DFT results

crystal; space group; system; measured; functional; remark; calculated smallest direct gap [eV]
KCuAgI3; Pmm2; -; -; SCAN; -; 1.989
trigonal Te; P3221; -0.5% uniaxial strain along [1-100]; unstrained Te (P3221): band gap 0.33 eV (single crystal, 10 K, absorption edge fitted with exciton theory); optB86b-vdW; doubtful: the gap is so narrow that the bands may be crossed or inverted; 0.036
cubic LaAs; Fm3̄m; in the LaSb lattice; -; MS2; -; 0.615
trigonal HgCd₃Te₄; P3m1; -; Cd0.75Hg0.25Te (alloy, F-43m): optical gap 1.15 eV (film, electrodeposited as x = 0.72, annealed at 300 C with Hg loss, optical absorption); HSE06@PBE; -; 0.861
cubic SnRbBr₃; Pm3̄m; at a pressure of 2 GPa; -; PW91; doubtful: the gap is so narrow that the bands may be crossed or inverted; 0.075
low-cristobalite AlPO₄; C222₁; -; -; DFT-PBE; -; 5.472
monoclinic HfGeSiN₄; Cm; -; -; DFT-PBE; -; 0.460
monoclinic Al₄PSb₂As; Pm; -; -; PBEsol+D3(BJ); -; 0.627
trigonal AlGaN₂; P3m1; under uniaxial strain of +1% in the [0001] direction; -; GW (G0W0@PBE); -; 4.194
hexagonal SiSe₂; P6₂22; -; -; GLLB-SC; -; 2.150
tetragonal TlSbO₂; P4mm; biaxially strained by -1.5% in the (001) plane; -; PBE+D3(BJ); -; 1.534
LiNbO3-type ZnSnO3; R3c; -; band gap 3.4 eV; PBE0@PBE; -; 3.807
AlN; Fm-3m; -; AlN (F-43m): smallest direct gap 5.93 eV (film, spectroscopic ellipsometry); GW (G0W0@PBE); -; 7.127
monoclinic W₄Se₇Te; Cm; biaxially strained by +2.4% in the (100) plane; -; DFT (LDA); -; 1.067
trigonal Zr₂SSe₃; P3m1; -; -; rev-vdW-DF2; -; 0.880
Ga4TeSeS2; P3m1; -0.8% biaxial strain in the (0001) plane; -; r²SCAN+rVV10; -; 0.758